Computed values

| Formula | Space group | System | Functional | Remark | Result | expt. |
|---|---|---|---|---|---|---|
| Hf3W5N8 | Pmm2 | - | DFT-LDA | doubtful: it includes the strain energy of another functional's geometry | energy of formation -1.11 eV per atom | - |
| L12 Pt3Ga | - | - | r²SCAN | - | energy of formation -0.46 eV per atom | formation enthalpy = -165 kJ/mol (powder, direct synthesis calorimetry at 1373 K) |
| YGaAl2O6 | R32, No. 155 | +2% (0001) biaxial strain | HSE06@PBE | - | calculated smallest direct gap 4.013 eV | - |
| SnGeSi14 | P-42m, No. 111 | -1.6% (001) biaxial strain | HSE06@PBE | - | calculated band gap 0.75 eV | - |
| LaTiFe4Si4 | C2/m, No. 12 | -1.5% axial strain in the [010] direction | GGA-PBE | - | lattice constant a 10.29 Å; lattice constant b 3.872 Å; lattice constant c 7.855 Å; density 5.970 g/cm³; mean distance to the nearest neighbour 2.372 Å; shortest distance from Si to its first shell of neighbours 2.203 Å | - |
| AlB2N2P | Cm, No. 8 | - | PW91 | - | calculated band gap 1.02 eV | - |
| BaY2Zr | P-6m2, No. 187 | +1% axial strain in the [1-100] direction | GGA-PBEsol | - | density of states within about 0.2 eV of the Fermi level 1.357 states/eV per atom; energy relative to the unstrained cell 0.398 meV/atom; uniaxial stress, positive in tension 0.463 GPa | - |
| WMoS4 | - | two-dimensional crystal | GGA-PBEsol | - | lattice constant a 3.143 Å; lattice constant b 5.446 Å; mean distance to the nearest neighbour 2.394 Å; height between the outermost atoms 3.126 Å; shortest distance from W to its first shell of neighbours 2.392 Å; longest distance from W to its first shell of neighbours 2.397 Å | - |
| ErMn2In2Al8 | Cmcm, No. 63 | - | GGA-PBE | - | energy of formation -0.14 eV per atom | - |
| Ba2TiPbO6 | Amm2, No. 38 | - | r2SCAN+rVV10 | doubtful | hole mass (harmonic mean over directions) 0.582 m_e | - |
| L12 AuTi3 | - | - | r²SCAN | - | energy of formation -0.27 eV per atom | - |
| MgZn4S5 | Cm, No. 8 | with the lattice vectors of CdZn4S5 | GGA-PBE | - | mean electron mass 0.18 electron masses | - |